crystal; space group; system; method; remark; average volume per atom [Å³ per atom]; experimental value
LaSCl; P4/nmm; -; PET-OMat-S (machine-learned potential); -; 24; LaSCl (Pbcm): volume 28.01 Å³/atom (diffraction)
Y3GaN; Pm-3m; -; r2SCAN meta-GGA; -; 21; -
MgAl2Se2S2; P-4; 2 + 2 superlattice; DFT (PBEsol); -; 23; -
GaPdCoSr; Pmm2; 1 + 1 superlattice; MACE-MPA-0 (machine-learned potential); -; 22; -
V₂B₃; Cmcm; -; r2SCAN meta-GGA; -; 8; volume 8.41 Å³/atom (diffraction)
ordered Si₀.₅Ge₀.₅S₂; P3̄m1; 2 + 2 superlattice; HSE06+D3; -; 19; -
MoSi2-type AlAu₂; -; -; r2SCAN meta-GGA; -; 16; -
GaFeMnMo; F4̄3m; -; r2SCAN meta-GGA; -; 12; -
Ta4W2TiAl; P4/mmm; 2 + 2 superlattice; PET-OMat-S (machine-learned potential); -; 17; -
ordered KTa₀.₅Nb₀.₅O₃; R3m; 2 + 2 superlattice; HSE06 hybrid DFT; -; 13; -
V3Mo3RhGa; R3; 1 + 1 superlattice; PET-OMat-S (machine-learned potential); -; 15; -
AlNiRu₂; Fm3̄m; -; SevenNet-0 (machine-learned potential); -; 13; -
ordered PtPdNiAl₀.₅Ga₀.₅; Pmmm; 2 + 2 superlattice; HSE06 hybrid DFT; doubtful: the cell isn't fully relaxed; 14; -
InTi₆Hf; P6̄m2; -; r2SCAN meta-GGA; -; 18; -
ordered CoNiSn₀.₅Si₀.₅; Pmc2₁; 1 + 1 superlattice; MACE-MPA-0 (machine-learned potential); -; 12; -
Cu₂V₅Ta₅; Pmmm; 1 + 1 superlattice; DFT (PBEsol); -; 15; -
SnInCu₆; P4/mmm; 1 + 1 superlattice; DFT (PBEsol); -; 14; -
MgCo2Zn3SnSi; P3m1; 2 + 2 superlattice; r2SCAN meta-GGA; -; 15; -
Sn₂Au₃Ag₃; Pmn2₁; 2 + 2 superlattice; r2SCAN meta-GGA; -; 19; -
CoSi; Pnma; -; MACE-MPA-0 (machine-learned potential); -; 12; -
ordered Hf₀.₅Zr₀.₅NiAuAl; P3m1; 1 + 1 superlattice; PET-OMat-S (machine-learned potential); -; 17; -
Al₂IrLu; Cmcm; -; r2SCAN meta-GGA; -; 18; -
RuNiNb₂; Pmma; 2 + 2 superlattice; DFT (PBEsol); -; 15; -
ZnNi₄Ta; F4̄3m; -; DFT (PBEsol); -; 12; -